## TiTaSi$_{2}$ [P4/mmm], on the lattice of TiTaAl2
LAK results
calculated E$_{g}$: 0.0 eV

## rock salt ZrN, at 10 GPa
r2SCAN results
calculated E$_{g}$: 0.0 eV
observed: ZrN (Fm-3m) at ambient pressure: band gap = 0 eV (a metal, no gap)

## InAlPAs [P3m1], +2.4% biaxial strain in the (0001) plane, other dimensions held
HSE06@PBE results
calculated E$_{g}$: 1.7 eV

## MgCdTe2 [R3m]
PBE results
calculated E$_{g}$: 1.3 eV

## AuGa2 [Fm-3m], +1.5% uniaxial strain along [001]
r2SCAN results
calculated E$_{g}$: 0.0 eV
observed: unstrained AuGa2 (CaF2 type, Fm-3m): band gap = 0 eV (a metal, no gap)

## B$_{2}$NP [P3m1], +1.6% uniaxial strain along [1-100]
GW (G₀W₀@PBE) results
calculated E$_{g}$: 1.1 eV

## InAlP$_{2}$ [P3m1]
GW (G₀W₀@PBE) results
calculated E$_{g}$: 2.1 eV
observed: Al0.5In0.5P (alloy, F-43m): smallest direct gap = 2.69 eV (film, 5 K)

## BeZn$_{2}$S$_{3}$ [P3m1]
B3LYP results
calculated E$_{g}$: 4.5 eV

## cubic BAs [F-43m], +2.4% biaxial strain in the (110) plane
GW (G₀W₀@PBE) results
calculated E$_{g}$: 1.6 eV
observed: unstrained BAs (cubic (zinc blende), F-43m): band gap = 1.82 eV (single crystal, 300 K, UV-visible absorption)

## zinc blende BP [F-43m]
GW (G₀W₀@PBE) results
calculated E$_{g}$: 1.9 eV
observed: band gap = 2.0 eV (zinc blende)

## rock salt HfC [Fm-3m], +1.5% uniaxial strain along [001]
PBEsol results
calculated E$_{g}$: 0.0 eV

## antifluorite Na$_{2}$O
HSE06 results
calculated E$_{g}$: 3.4 eV

## 2H-SiC [P6$_{3}$mc], +1.6% biaxial strain in the (11-20) plane, other dimensions held
GW (G₀W₀@PBEsol) results
calculated E$_{g}$: 3.0 eV
observed: unstrained SiC (2H, P63mc): band gap = 3.2 eV

## KZnAs [P6$_{3}$/mmc]
HSE06 results
calculated E$_{g}$: 1.2 eV

## AuPd2CuSn2 [P-3m1]
PBEsol results
calculated E$_{g}$: 0.0 eV

## Hf2Ge [I4/mcm], +2.4% biaxial strain in the (001) plane
BLYP results
calculated E$_{g}$: 0.0 eV
observed: unstrained Hf2Ge (I4/mcm): band gap = 0 eV (metallic, no gap)

## 3R-CuAlO$_{2}$, at 16 GPa
PBE results
calculated E$_{g}$: 2.1 eV

## NaYS$_{2}$ [R-3m], at 2 GPa
PBEsol results
calculated E$_{g}$: 2.1 eV
observed: NaYS2 (R-3m): band gap = 4.01 eV (doped, band edge in photoluminescence excitation)

## Ga3NAs2 [I-4m2]
PBE results
calculated E$_{g}$: 0.0 eV

## Rb$_{2}$Sb$_{2}$Al$_{2}$O$_{7}$ [P-3m1], on the lattice of K2Sb2Al2O7
HSE06 results
calculated E$_{g}$: 4.5 eV

## K$_{2}$S [Fm-3m], at 2 GPa
r2SCAN+D3(BJ) results
calculated E$_{g}$: 3.0 eV

## trigonal YOF
r2SCAN results
calculated E$_{g}$: 5.5 eV
observed: band gap = 7.2 eV (powder)

## C15 HfNi2 [Fd-3m]
WC results
calculated E$_{g}$: 0.0 eV

## WTa$_{3}$ [P4/mmm]
PBEsol results
calculated E$_{g}$: 0.0 eV